We ran PBEsol on trigonal VMnInBr6 (space group #149) and found that its V/N is 29.1 Å^3/atom.

We ran PBEsol on Sc2BC2 (space group I4/mmm) (+1.5% biaxial strain in the (001) plane) and found that its V/N is 11.9 Å^3/atom.

When AgCuZnSiSe4 (space group I-4) is calculated with r²SCAN, the V/N is 22.6 Å^3/atom.

When orthorhombic Bi2PtMnO8 (space group #65) is calculated with PET-OMat-S (machine-learned potential), the V/N is 13.1 Å^3/atom.

We ran rVV10 on monoclinic C2F3N (space group #14) (pressure: 1.5 GPa) and found that its V/N is 12.7 Å^3/atom.

We ran r²SCAN on orthorhombic HgZn5Ni8Ge2 (space group #65) (+0.8% equibiaxial strain in (001)) and found that its V/N is 12.3 Å^3/atom.

When orthorhombic Au3Ti2 (space group #63) is calculated with HSE06, the V/N is 16.8 Å^3/atom.

We ran r²SCAN on rhombohedral Al4CdSb4S (space group #160) and found that its V/N is 28.8 Å^3/atom.

We ran PET-OMat-S (machine-learned potential) on tetragonal GaMn2Ta (space group #123) (+2.4% equibiaxial strain in (001)) and found that its V/N is 13.9 Å^3/atom.

When triclinic C6H10Br2HgN2S4 (space group #2) is calculated with HSE06+D3, the V/N is 14.4 Å^3/atom. When it is measured, the volume is 14.02 Å³/atom (293 K, diffraction).

When rhombohedral AlLuH6 (space group #166) is calculated with MACE-MPA-0+D3(BJ) (machine-learned potential), the V/N is 7.7 Å^3/atom.

We ran r²SCAN on trigonal silicon carbide (SiC) (space group #156) and found that its V/N is 10.3 Å^3/atom. Measurements on SiC (24-layer polytype, R3m) find a volume of 10.37 Å³/atom (diffraction).